Sc2Nb2AuAg (Cm) was studied in DFT-r2SCAN, where its volume equals 19.0 Å³ per atom.
A (100)-oriented surface of cotunnite (lead dichloride) (No. 62) (7.5 Å thick film) was studied in DFT-PBEsol, where its calculated smallest direct gap equals 2.838 eV. In the lab, PbCl2 (Pnma) shows a band gap of 4.86 eV (probably a direct gap, at an unstated temperature, from optical spectra, on microcrystals embedded in NaCl).